Calculated properties

DFT-PBEsol predicts that an isolated sheet of TiSSe (constrained to the ZrSSe lattice) (remark: doubtful) has an E_vac − E_VBM of 5.63 eV.

DFT-PBE gives CuGaO₂ in No. 156 an atomic volume of 12.5 Å³/atom. Measurements on CuGaO2 (R-3m) find a volume of 11.32 Å³/atom (diffraction).

DFT-PBE gives GaAlP2 in P-4m2 an a-axis lattice constant of 3.896 Å, a lattice parameter c of 5.502 Å, a theoretical density of 3.155 g/cm^3 and an avg. NN distance rNN of 2.382 Å.

DFT-PBEsol predicts that wurtzite LiBr has a calculated Eg^dir of 4.822 eV. Experimentally, LiBr (Fm-3m) has a band gap of 7.9 eV.

PET-OMAD-S (machine-learned potential) predicts that SnGe₃Te₄ in No. 12 has an atomic volume of 26.9 Å³/atom.

PBE+D3(BJ) gives HfTaSe2Te2 in Cm an atomic volume of 24.7 Å³/atom.

SevenNet-l3i5 (machine-learned potential) gives LaMoSb3 in Pbcm a Voigt–Reuss–Hill shear modulus of 27.60 GPa and an aggregate Young's modulus Y (VRH) of 72.94 GPa.

PET-OMAD-S (machine-learned potential) gives Al3PAs2 in P3m1 (-2.4% biaxial strain in the (0001) plane) a total energy per atom referenced to zero strain of 13.03 meV atom⁻¹ and an average in-plane normal stress (+ tensile, − compressive) of -4.084 GPa.

DFT (LDA) predicts that H₃AlO₃ in No. 19 (biaxial ε∥ = -1%, (001) plane) (remark: doubtful) has a reciprocal of the direction-averaged inverse hole effective mass of 2.222 m_e.

DFT-PBE predicts that NiPt in R-3m has a density of states N(E) averaged over approximately EF ± 0.2 eV of 1.471 states/eV per atom, an average band velocity magnitude at EF of 3.256 10⁵ m/s, a spin polarisation in the vicinity of the Fermi level of -66.07 % and a largest on-site spin moment of 0.778 μB. When Ni0.5Pt0.5 (alloy, Fm-3m) is measured, the ordered moment is 0.28 μB (for Ni, magnetic diffuse neutron scattering).

DFT-r2SCAN predicts that Zr3Ti3In2C2 in P-4m2 (+0.75% biaxial strain in the (001) plane) has a density of states N(E) averaged over approximately EF ± 0.2 eV of 0.623 states/eV per atom.

DFT-PBE predicts that NiPd in No. 166 has a density of states N(E) averaged over approximately EF ± 0.2 eV of 1.496 states/eV per atom, an average band velocity magnitude at EF of 3.046 10⁵ m/s, a spin polarisation in the vicinity of the Fermi level of -75.49 % and a largest on-site spin moment of 0.822 μB.

SevenNet-0 (machine-learned potential) predicts that Sr₂TiRuO₆ in No. 87 has an atomic volume of 12.4 Å³/atom.

DFT-PBE predicts that Ge₂ZrNbO₆ in No. 25 (remark: doubtful: it includes the strain energy of another functional's geometry) has an E_f of -2.05 eV/atom.

DFT-HSE06 gives InSc₃N₄ in No. 25 (biaxial ε∥ = +3%, (001) plane) a calculated Eg^dir of 2.356 eV.

PW91 gives Li₂Be₂CTe in No. 99 (pressurized to 15 GPa) an atomic volume of 11.0 Å³/atom.

r²SCAN+D4 predicts that Mg₃H₄O₅ in No. 164 has an E_f of -2.11 eV/atom.

PET-OMat-S (machine-learned potential) gives Nb₂Co₃Ag in No. 166 an E_f of 0.15 eV/atom.

DFT (LDA) gives Mg₃SeTe₂ in No. 156 an E_f of -0.95 eV/atom.

DFT-PBE predicts that rock salt ZrN (biaxial ε∥ = -3%, (001) plane) has a theoretical density of 7.555 g/cm^3, an avg. NN distance rNN of 2.229 Å, a shortest bond length from Zr to its first coordination sphere of 2.229 Å, a maximum first-shell Zr–neighbour separation r_max of 2.327 Å and a relative change in the (001) interplanar spacing of 1.271 %. As measured, unstrained ZrN (cubic, Fm-3m) has a density of 7.32 g/cm³ (293 K).

DFT-PBE gives a sheet of WSe2 a lowest optical phonon frequency at Γ (imaginary shown as negative) of 168.6 1/cm.

PET-OMat-S (machine-learned potential) gives SiWO₅ in No. 6 an atomic volume of 14.2 Å³/atom.

rev-vdW-DF2 gives Pb₄Sb₂S₅Te₂ in No. 166 (ε_[11̄00] = -0.8%, uniaxial) (remark: doubtful: the gap is so narrow that the bands may be inverted) a reciprocal of the direction-averaged inverse hole effective mass of 0.101 m_e.

PBE+U gives K₂MgCoF₆ in No. 123 a net magnetization of 0.00 Bohr magnetons per atom.

DFT (LDA) gives Zn₄SSe₃ in No. 156 (remark: doubtful: it includes the strain energy of another functional's geometry) an E_f of -0.69 eV/atom.

PET-OMat-S (machine-learned potential) gives Hg₅S₃Te₂ in No. 160 an atomic volume of 30.9 Å³/atom.

DFT-PBEsol gives Ag2CuAl in P3m1 (-1.6% uniaxial strain along [11-20]) (remark: doubtful) an average band velocity magnitude at EF of 9.288 10⁵ m/s.

DFT-PBE gives ErCo₆Ga₆ in No. 71 an atomic volume of 13.6 Å³/atom.

DFT (LDA) predicts that ZrGeTe in No. 129 (remark: without LO-TO splitting) has a maximum zone-center phonon frequency (no LO-TO splitting) of 239 1/cm.

DFT-PBE predicts that LaMn₂Si₂ in No. 139 (ε_[110] = +4.5%, uniaxial) has an atomic volume of 17.5 Å³/atom. In experiments on unstrained LaMn2Si2 (I4/mmm), the volume is 17.96 Å³/atom (diffraction).

DFT-r2SCAN gives GaAl3N4 in Pm (+1.2% shear strain between [100] and [010]) a reciprocal of the direction-averaged inverse hole effective mass of 0.914 m_e, a total energy per atom referenced to zero strain of 0.557 meV atom⁻¹ and a shear stress component of 1.369 GPa.

DFT (LDA) gives Ga₂PAs in No. 8 a me* of 0.07 m_e.